Simulation summary

crystal & space group & case & functional & remark & result & measured \\
\hline
trigonal CdZn₅S₄Se₂ & #156 & [112̄0], [11̄00] shear strain component = +2.25% & WC & - & theoretical band gap 0.80 eV & - \\
CuAu-ordered copper aluminium diselenide & #115 & - & GW (G0W0@HSE06) & - & theoretical smallest direct gap 2.355 eV & CuAlSe2 (I-42d): band gap = 2.67 eV (direct) \\
orthorhombic Ir₂RhPt & #25 & - & PET-OMat-S (machine-learned potential) & without LO-TO splitting & top optical phonon 201 cm⁻¹ & - \\
monoclinic InAl₃Ga₂N₆ & #8 & biaxial ε∥ = +1.5%, (001) plane & LDA & - & theoretical smallest direct gap 2.237 eV & - \\
K2ZnF4 & I4/mmm & - & r2SCAN & - & mean lattice thermal conductivity at 300 K 2.106 W/(m K); lattice thermal conductivity across the c axis at 300 K 2.379 W/(m K); lattice thermal conductivity along the c axis at 300 K 1.560 W/(m K); mean lattice thermal conductivity at 300 K with a single isotope of each element 2.110 W/(m K) & - \\
monoclinic selenium disulfide (SeS₂) & #5 & under uniaxial strain of +1.5% in the [010] direction, other dimensions fixed & r2SCAN+D3(BJ) & - & energy relative to the unstrained cell 0.138 meV/atom; uniaxial stress, positive in tension 0.224 GPa & - \\
rhombohedral thallium bismuth sulfide (TlBiS₂) & #166 & external pressure of 0.5 GPa & r2SCAN & - & theoretical smallest direct gap 0.677 eV & TlBiS2 (R-3m) at ambient pressure: band gap = 0.4 eV \\
orthorhombic ScInGaAl & #47 & - & PBEsol & - & volume 18.5 Å³ per atom & - \\
trigonal AlGa₂P₃Ge₃S₃ & #157 & - & HISS & doubtful: it includes the strain energy of another functional's geometry & energy of mixing from AlPGeS and GaPGeS in the P3m1 structure -2.300 meV/atom & - \\
rhombohedral YAgSeTe & #166 & - & HSE06 & - & volume 27.3 Å³ per atom & - \\
orthorhombic Pd₄Au & #71 & +1.5% equibiaxial strain in (010), other strain components zero & EAM (force field) & - & energy relative to the unstrained cell 7.703 meV/atom; mean in-plane stress, positive in tension 5.188 GPa & - \\
BaGaAlS4 & P4/nbm & - & r2SCAN+D4 & - & mean electron mass 0.40 electron masses & - \\
MgLa2Zn3Al4 & P-4m2 & - & r2SCAN & - & density of states within about 0.2 eV of the Fermi level 0.294 states/eV per atom & - \\
hexagonal Ca₃AuAl₃Si₂ & #189 & - & HSE06 & doubtful & density of states within about 0.2 eV of the Fermi level 0.106 states/eV per atom & - \\
monoclinic ordered Sb₂Se₂Te₀.₅S₀.₅ & #10 & - & r2SCAN+D3(BJ) & doubtful: the gap is so narrow that the bands may be inverted & mean electron mass 0.15 electron masses & - \\
trigonal Rh₃As₂ & #164 & - & rMS-RPBEl & - & energy of formation -0.35 eV per atom & - \\
KNbO3 & P4mm & - & sX-LDA & - & theoretical smallest direct gap 3.761 eV & - \\
tetragonal Ti₂Al & #140 & - & PBEsol+DMFT & - & largest lasting moment of a d shell in the paramagnet 0.222 μB; largest instantaneous moment of a d shell 1.675 μB; mass enhancement of the quasiparticles 1.215 & - \\
rhombohedral InAlO₃ & #160 & external pressure of 3 GPa & r2SCAN & without LO-TO splitting & top optical phonon 683 cm⁻¹ & - \\
Ca4Pt2FeNiN2 & I4/mmm & - & LDA & doubtful: it includes the strain energy of another functional's geometry & energy of mixing from Ca2PtNiN and Ca2PtFeN in the P4/mmm structure -49.06 meV/atom & - \\
tetragonal Y₂SnN₂ & #139 & - & PBEsol & - & resistivity at 300 K 17.0 μΩ cm & - \\
tetragonal CsNaPdH₂ & #107 & - & PBEsol & - & energy of formation -0.18 eV per atom & - \\
hexagonal La₂S₂HF & #187 & - & r2SCAN & - & theoretical band gap 2.40 eV & - \\
monoclinic ordered Hf₀.₅Zr₀.₅SeTe & #12 & biaxial ε∥ = -1.6%, (100) plane & r2SCAN+D3(BJ) & without LO-TO splitting & top optical phonon 237 cm⁻¹ & - \\
rhombohedral LiBeP & #166 & - & PET-OMAD-S+D3(BJ) (machine-learned potential) & - & bulk modulus 75 GPa & - \\
ε-indium(III) sulfide & - & - & r2SCAN & without LO-TO splitting & top optical phonon 341 cm⁻¹ & In2S3 (beta, I41/amd): highest zone-centre phonon = 368 cm⁻¹ (300 K, Raman) \\
Rh2Cd3AuZn6 & I4mm & - & HSE06 & doubtful: the cell and its end members may not have kept one structure & energy of mixing from RhAu2Zn3 and RhCd2Zn3 in the P4/mmm structure -12.98 meV/atom & - \\
La2ZrTaGe2 & Immm & - & PBEsol & - & lowest optical phonon at the zone centre (negative if imaginary) 74.97 cm⁻¹ & - \\
fluorite-type SrCl2 & Fm-3m & -1.2% biaxial strain in the (111) plane & HSE03 & - & theoretical smallest direct gap 6.567 eV & unstrained SrCl2 (Fm-3m): band gap = 7.5 eV (Cl K and L2) \\
tetragonal Sb₂CrO₂Se₃ & #139 & - & HSE06 & - & energy of formation -0.59 eV per atom & - \\
CdSbO2Cl & P21/m & - & SevenNet-0+D3(BJ) (machine-learned potential) & - & shear modulus (Hill average) 16.42 GPa; Young's modulus (Hill average) 44.84 GPa; Poisson's ratio (Hill average) 0.365; longitudinal speed of sound in a polycrystal 3.749 km/s; transverse speed of sound in a polycrystal 1.727 km/s; elastic Debye temperature 220.3 K & - \\
KGaGe & P63/mmc & - & PBEsol & - & theoretical smallest direct gap 0.255 eV & - \\